With r²SCAN+rVV10, we obtain for Pd2Se3 (Pbcn) a compression modulus of 112 GPa.

With DFT (r2SCAN), we obtain for CoAl3O6 (R3, No. 146) a compression modulus of 259 GPa.

Calculations on V5Ge3 (I4/mcm) with DFT (r2SCAN) yield a compression modulus of 143 GPa.

Calculations on Ni3(AsO4)2 (Cmce) with r²SCAN+U+rVV10 yield a compression modulus of 156 GPa.

With DFT (r2SCAN), we obtain for calcium pyrovanadate (C2/m, No. 12) a compression modulus of 79 GPa.

Calculations on Sr5Si2Bi (I4/mcm, No. 140) with r²SCAN+rVV10 yield a compression modulus of 35 GPa.

Calculations on HgTeI (C2/m) with r²SCAN+rVV10 yield a compression modulus of 20 GPa.

Calculations on Mn3Co8Si5 (Pm-3m) with DFT (r2SCAN) yield a compression modulus of 238 GPa.

With DFT (r2SCAN), we obtain for Sc2RhAl (P4/mmm, No. 123) a compression modulus of 105 GPa.

Calculations on KN5 (Pnma) with DFT (r2SCAN) yield a compression modulus of 18 GPa.

With r²SCAN+rVV10, we obtain for Al3Si (Pm-3m) a compression modulus of 89 GPa.

With DFT (r2SCAN), we obtain for CrFeSi2 (P2_1, No. 4) a compression modulus of 183 GPa.

With DFT (r2SCAN), we obtain for zinc-blende thallium phosphide a compression modulus of 54 GPa.

With DFT (r2SCAN), we obtain for BaIr2Ga2 (P4/nmm, No. 129) a compression modulus of 106 GPa.

With DFT (r2SCAN), we obtain for barium orthoarsenate (R-3m, No. 166) a compression modulus of 78 GPa.

Calculations on Mg2CdO3 (P-3m1) with DFT (PBEsol) yield a compression modulus of 151 GPa.

With DFT (r2SCAN), we obtain for Fe5Pt (Cmmm, No. 65) a compression modulus of 195 GPa.

Calculations on CaBi2Te4 (R-3m, No. 166) with r²SCAN+rVV10 yield a compression modulus of 31 GPa.

With DFT (r2SCAN), we obtain for cubic lead titanium oxide a compression modulus of 193 GPa. Measurements on PbTiO3 (tetragonal perovskite, P4mm) find a bulk modulus of 85.7 GPa (X-ray diffraction).

With r²SCAN+U, we obtain for MnV2O5 (Cmcm, No. 63) a compression modulus of 166 GPa.

With DFT (r2SCAN), we obtain for Sr2CuGa (Amm2, No. 38) a compression modulus of 32 GPa.

Calculations on α-trisilicon tetranitride with r²SCAN+rVV10 yield a compression modulus of 241 GPa. Experimentally, it has a bulk modulus of 228.5 GPa (powder, 295 K, X-ray diffraction under static compression to 48 GPa).

With DFT (r2SCAN), we obtain for Mo3Cr2MnB4 (Pm, No. 6) a compression modulus of 267 GPa.

With r²SCAN+U, we obtain for CuFeO3 (R-3, No. 148) a compression modulus of 207 GPa.

Calculations on Y2BeO4 (Pnma) with DFT (r2SCAN) yield a compression modulus of 118 GPa.

Calculations on AgZn2AlSe4 (I-42m, No. 121) with DFT (r2SCAN) yield a compression modulus of 63 GPa.

With DFT (r2SCAN), we obtain for BaZnOTe (P6_3mc, No. 186) a compression modulus of 47 GPa.

With r²SCAN+rVV10, we obtain for In2GeS (Cmcm, No. 63) a compression modulus of 44 GPa.

With DFT (r2SCAN), we obtain for Mg5VN5 (Pbcm, No. 57) a compression modulus of 129 GPa.

With DFT (r2SCAN), we obtain for Pd4GeSb (Pnma, No. 62) a compression modulus of 140 GPa.

Calculations on Ru2Si (Pnma) with DFT (r2SCAN) yield a compression modulus of 281 GPa.

Calculations on cadmium tetraphosphide (P2_1/c, No. 14) with r²SCAN+rVV10 yield a compression modulus of 68 GPa.